First-principles data

* Ca1 Ir3 Ti2 (P4/mmm, tetragonal): hybrid DFT (HSE06) density of states within about 0.4 eV of the Fermi energy 0.346 states/eV per atom
* primitive-mixed CuAu Cu₂ZnSnS₄: DFT-PBEsol density of states within about 0.4 eV of the Fermi energy 0.151 states/eV per atom
* Al4 Ga3 In1 La2 (Amm2, orthorhombic): DFT (LDA) density of states within about 0.4 eV of the Fermi energy 0.427 states/eV per atom, energy of mixing ΔE_mix (reference states: LaGa₂Al₂ and LaIn₂Al₂, both in space group I4/mmm) 7.447 meV atom⁻¹
* Ge8 Li1 Mg3 (R-3m, rhombohedral): DFT-PBEsol density of states within about 0.4 eV of the Fermi energy 0.191 states/eV per atom, GH 29.54 GPa, E_VRH 74.93 GPa, elastic stiffness coefficient c11 108.0 GPa, elastic stiffness coefficient c12 29.49 GPa, elastic stiffness coefficient c13 33.75 GPa
* Hf2 S2 Se1 Te3 Zr1 (Cm, monoclinic): BEEF-vdW density of states within about 0.4 eV of the Fermi energy 0.221 states/eV per atom, energy of mixing ΔE_mix (reference states: Hf₂ZrS₅Se and Hf₂ZrTe₅Se, both in space group Cm) 8.930 meV atom⁻¹
* ZrMo2N3 (P-6m2): WC density of states within about 0.4 eV of the Fermi energy 0.521 states/eV per atom
* F4 Ta1 (Fmmm, orthorhombic): r²SCAN+rVV10 density of states within about 0.4 eV of the Fermi energy 0.460 states/eV per atom, maximum phonon frequency at Γ (simulation cell) 640.8 1/cm
* Cu1 Sn1 Zr1 (P-6m2, hexagonal): rev-vdW-DF2 density of states within about 0.4 eV of the Fermi energy 0.443 states/eV per atom
* Cd1 Pd2 Pt2 (Immm, orthorhombic): optB88-vdW density of states within about 0.4 eV of the Fermi energy 1.066 states/eV per atom
* PtMn (P4/mmm), +1.5% biaxial strain in the (110) plane: LDA (VWN) density of states within about 0.4 eV of the Fermi energy 0.625 states/eV per atom, max. atomic spin moment ms 3.585 μ_B [experiment: unstrained PtMn (tetragonal, P4/mmm): ordered moment 4.3 μB (for Mn, 290 K)]
* B4N2AsP (Pm): optPBE-vdW density of states within about 0.4 eV of the Fermi energy 0.025 states/eV per atom
* Ag4 Au1 Sn1 (C2, monoclinic): MS-B86bl density of states within about 0.4 eV of the Fermi energy 0.256 states/eV per atom
* TiNbC (I41md), on the lattice of TiVC: DFT (r2SCAN) density of states within about 0.4 eV of the Fermi energy 0.522 states/eV per atom
* Ca2 Hf1 Ir4 Zr3 (C222, orthorhombic): AM05 density of states within about 0.4 eV of the Fermi energy 0.646 states/eV per atom
* P1 Se2 Zr2 (C2/m, monoclinic): HSE12s density of states within about 0.4 eV of the Fermi energy 0.262 states/eV per atom
* Au1 Cu1 In4 Sc6 (I4/mmm, tetragonal): HSE12 density of states within about 0.4 eV of the Fermi energy 0.394 states/eV per atom, energy of mixing ΔE_mix (reference states: Sc₃AuIn₂ and Sc₃CuIn₂, both in space group P4/mmm) -4.922 meV atom⁻¹
* Hf3TiMo2Pt2 (I4mm): DFT (r2SCAN) density of states within about 0.4 eV of the Fermi energy 0.627 states/eV per atom, maximum phonon frequency at Γ (simulation cell) 256.9 1/cm, energy of mixing ΔE_mix (reference states: Hf₂MoPt and Ti₂MoPt, both in space group P4/mmm) 15.34 meV atom⁻¹
* Ge1 Pb2 Si9 (P3m1, trigonal): DFT (r2SCAN) density of states within about 0.4 eV of the Fermi energy 0.168 states/eV per atom
* Al2 In1 Y6 Zn3 (Immm, orthorhombic): DFT-PBEsol density of states within about 0.4 eV of the Fermi energy 0.641 states/eV per atom, GH 40.01 GPa, E_VRH 100.2 GPa, Poisson's ratio (Hill) 0.253, polycrystalline longitudinal sound velocity 4.715 km/s, S-wave velocity of the polycrystalline material 2.712 km/s
* Li3Ag2HgAt6 (P31m): hybrid DFT (HSE06) density of states within about 0.4 eV of the Fermi energy 0.222 states/eV per atom
* In4Sb3N (P-43m): DFT-PBEsol density of states within about 0.4 eV of the Fermi energy 0.408 states/eV per atom, energy of mixing ΔE_mix (reference states: InSb and InN, both in space group F-43m) 189.5 meV atom⁻¹
* Ga4 Mn1 (Im-3m, cubic), +2% (001) biaxial strain: r²SCAN+SOC density of states within about 0.4 eV of the Fermi energy 0.258 states/eV per atom, max. atomic spin moment ms 2.132 μ_B, magnitude of the largest atomic orbital magnetic moment 0.003 μ_B [experiment: unstrained Ga4 Mn1 (cubic PtHg4 type, Im-3m): ordered moment 0.8 μB (for Mn, 1.5 K, neutron powder diffraction)]
* La1 Rh2 Ti2 (Fmmm, orthorhombic): DFT (LDA) density of states within about 0.4 eV of the Fermi energy 0.920 states/eV per atom
* Ni2 Si2 Sr1 (I4/mmm, tetragonal): DFT-PBEsol density of states within about 0.4 eV of the Fermi energy 0.621 states/eV per atom
* N6 Nb3 Ti2 Zr1 (P4/mmm, tetragonal): r²SCAN+SOC density of states within about 0.4 eV of the Fermi energy 0.451 states/eV per atom
* Ag3 As1 O4 (P-43n, cubic), +3% (001) biaxial strain: SCAN density of states within about 0.4 eV of the Fermi energy 0.254 states/eV per atom
* Hf1 Pb2 (P2₁/m, monoclinic): vdW-DF-cx density of states within about 0.4 eV of the Fermi energy 0.471 states/eV per atom
* Mn6 Nb1 Ta2 V3 (Cmmm, orthorhombic), +1% (010) biaxial strain: hybrid DFT (HSE06) density of states within about 0.4 eV of the Fermi energy 0.206 states/eV per atom, E_strain 3.571 meV atom⁻¹, mean in-plane stress σ∥ (positive = tensile) 4.478 GPa
* Ir1 Pt10 Rh1 (I4/mmm, tetragonal): optB86b-vdW density of states within about 0.4 eV of the Fermi energy 1.497 states/eV per atom
* Ba1 Cu1 Ge2 Sn1 (I4mm, tetragonal): DFT-PBEsol density of states within about 0.4 eV of the Fermi energy 0.294 states/eV per atom, maximum phonon frequency at Γ (simulation cell) 182.0 1/cm, energy of mixing ΔE_mix (reference states: BaCuSn₃ and BaCuGe₃, both in space group I4mm) 22.81 meV atom⁻¹
* La2PtAg3 (Pmm2): HISS density of states within about 0.4 eV of the Fermi energy 0.549 states/eV per atom
* CoNi3Si8 (Pm-3m), -0.75% uniaxial strain along [110]: SCAN density of states within about 0.4 eV of the Fermi energy 0.149 states/eV per atom